## rhombohedral AgI6InNaY (R3)
r2SCAN meta-GGA results
remark: without LO-TO splitting
highest zone-center phonon frequency: 158 cm⁻¹

## manganese aluminium boride MAB phase (Cmmm), +2% equibiaxial strain in (001)
DFT (PBEsol) results
density of states within about 0.2 eV of the Fermi level: 0.558 states/eV per atom
spin polarisation near the Fermi level: 15.32 %
largest spin moment on one atom: 0.444 μB
energy relative to the unstrained cell: 11.62 meV/atom
mean in-plane stress, positive in tension: 9.988 GPa
measured: unstrained Mn2AlB2 (Cmmm): ordered moment = 0.71 μB (for Mn, at 1.6 K, by neutron diffraction)

## tetragonal SSe2TeZn4 (P-4m2)
DFT (PBEsol) results
remark: doubtful
static dielectric constant: 10.6

## orthorhombic Li2NaO9 (Imm2)
DFT (PBEsol) results
volume: 10.5 Å³ per atom

## Cu3VS2Te2 (Cmm2)
r2SCAN meta-GGA results
computed smallest direct gap: 1.107 eV

## trigonal Al2C3Ta (P-3m1), +2% equibiaxial strain in (10-10)
MACE-MPA-0 (machine-learned potential) results
lowest optical phonon at the zone centre (negative if imaginary): 59.94 cm⁻¹

## orthorhombic PbSn3Te4 (Cmmm)
DFT (PBEsol) results
bulk modulus: 46 GPa

## tetragonal Cu2Ta (I4/mmm)
vdW-DF-C09 results
density of states within about 0.2 eV of the Fermi level: 0.779 states/eV per atom
mean Fermi velocity: 5.520 10⁵ m/s

## rhombohedral vanadium(IV) sulfide (R3m)
HSE06+D3(BJ) results
largest spin moment on one atom: 1.021 μB

## rhombohedral MgS4SeZn4 (R3m)
r2SCAN meta-GGA results
density: 3.942 g/cm³
mean distance to the nearest neighbour: 2.362 Å
lattice constant a: 3.876 Å
lattice constant c: 47.89 Å
mean distance from the Mg site to its 4 nearest neighbours: 2.471 Å

## monoclinic AsGa3InSb3 (Cm)
r2SCAN meta-GGA results
volume: 23.4 Å³ per atom

## orthorhombic BaO7Te2Zn (Ama2), -3% biaxial (001) strain at constant perpendicular cell length
r²SCAN+D3(BJ)+SOC results
computed band gap: 2.55 eV

## Cu (Fm-3m), +2% uniaxial strain along [001]
r2SCAN meta-GGA results
density of states within about 0.2 eV of the Fermi level: 0.286 states/eV per atom
mean Fermi velocity: 11.39 10⁵ m/s
Drude plasma energy (mean over directions): 9.257 eV
Drude plasma energy (in the basal plane): 9.251 eV
Drude plasma energy (along c): 9.270 eV
resistivity times mean free path, ρλ (mean over directions): 6.581 10⁻¹⁶ Ω m²
measured: unstrained Cu (Fm-3m): plasma energy = 8.76 eV (Drude fit to optical data), plasma energy = 8.4 eV (300 K, infrared Drude fit), plasma energy = 9.3 eV (bulk)

## tetragonal CHfNZr (I4_1md)
HSE06 hybrid DFT results
computed band gap: 0.00 eV

## tetragonal AgGa6Zn (P4/mmm)
r2SCAN meta-GGA results
density: 7.136 g/cm³
mean distance to the nearest neighbour: 2.890 Å
lattice constant a: 4.108 Å
lattice constant c: 8.158 Å
mean distance from the Ag site to its 12 nearest neighbours: 2.905 Å

## rock-salt GaN (Fm-3m)
HSE06 hybrid DFT results
computed band gap: 1.94 eV
measured: GaN (wurtzite, P63mc): band gap = 3.4 eV (at Γ)

## orthorhombic BeCd2S2Se (Imm2)
PET-MAD-S 1.6 (machine-learned potential) results
shear modulus (Hill average): 24.68 GPa
Young's modulus (Hill average): 65.66 GPa
Poisson's ratio (Hill average): 0.331
longitudinal speed of sound in a polycrystal: 4.559 km/s
transverse speed of sound in a polycrystal: 2.294 km/s
elastic Debye temperature: 272.3 K

## trigonal Hf2SSe5Zr (P3m1)
MS-PBEl results
hole mass (harmonic mean over directions): 0.278 m_e

## monoclinic S8Sn2WZr (C2/m)
r2SCAN meta-GGA results
density of states within about 0.4 eV of the Fermi level: 0.358 states/eV per atom

## monoclinic CrCuTe4 (P2/m)
PET-OMat-S (machine-learned potential) results
shear modulus (Hill average): 17.17 GPa
Young's modulus (Hill average): 41.73 GPa
Poisson's ratio (Hill average): 0.215
longitudinal speed of sound in a polycrystal: 2.693 km/s
transverse speed of sound in a polycrystal: 1.622 km/s
elastic Debye temperature: 179.0 K

## Li2BaSrSb2 (P-4m2)
DFT-LDA results
formation energy: -0.81 eV per atom

## monoclinic Au2Ba3I2O4Sr (Cm)
MACE-MPA-0 (machine-learned potential) results
shear modulus (Hill average): 11.57 GPa
Young's modulus (Hill average): 31.66 GPa
highest zone-centre vibration of the computed cell: 526.3 cm⁻¹
energy of mixing from Ba2AuO2I and Sr2AuO2I in the R-3m structure: 5.919 meV/atom
Poisson's ratio (Hill average): 0.368
longitudinal speed of sound in a polycrystal: 3.083 km/s

## AlB2N3 (I-4m2), +1% biaxial strain in the (001) plane
HSE06+BSE results
binding energy of the lowest direct exciton: 0.333 eV
refractive index at 589 nm with excitons: 2.185

## Mg3CdTeS3 (R3m), +0.5% uniaxial strain along [11-20]
SCAN+rVV10 results
volume: 25.3 Å³ per atom